Calculations on olivine-type Mg2SiSe4 with DFT-HSE06 yield a theoretical least direct gap of 3.07 eV.
With DFT-HSE06, we obtain for double perovskite Ba2MgWO6 (Fm-3m, no. 225) a theoretical least direct gap of 4.39 eV.
Calculations on TiSn2O4 (P42/mbc) with HSEsol yield a theoretical least direct gap of 1.93 eV, a theoretical band gap with spin-orbit coupling of 1.88 eV, a density of 5.55 g/cm³ and an energy above competing phases of 45 meV/atom. Experimentally, it has a band gap of 1.5 eV (powder, surface photovoltage spectroscopy) and an optical gap of 1.5 eV (roughly, the onset of the photovoltage, at an unstated temperature, by surface photovoltage spectroscopy, on a powder).
Calculations on AgCuZnSnTe4 (I-4, no. 82) with DFT-HSE06 yield a theoretical least direct gap of 0.65 eV.
With DFT-HSE06, we obtain for Mg3MoO6 (R3, no. 146) a theoretical least direct gap of 4.02 eV and a theoretical band gap with spin-orbit coupling of 3.83 eV.
With DFT-HSE06, we obtain for pyrite-type PtN2 a theoretical least direct gap of 2.74 eV.
Calculations on PbTi2SnO6 (Amm2, no. 38) with DFT-HSE06 yield a theoretical least direct gap of 2.48 eV and a theoretical band gap with spin-orbit coupling of 2.47 eV.
Calculations on matlockite-type BaIF (P4/nmm) with DFT-HSE06 yield a theoretical least direct gap of 4.98 eV.
Calculations on SrO2 (I4/mmm) with DFT-r2SCAN yield a theoretical least direct gap of 3.48 eV.
With DFT-HSE06, we obtain for K2Pd3S4 (Fddd, no. 70) a theoretical least direct gap of 2.30 eV and a theoretical band gap with spin-orbit coupling of 2.20 eV.
With DFT-HSE06, we obtain for HgCdSe2 (P-4m2, no. 115) a theoretical least direct gap of 0.63 eV.
Calculations on 1:2 ordered perovskite Ba3CoNb2O9 with DFT-r2SCAN yield a theoretical least direct gap of 1.35 eV.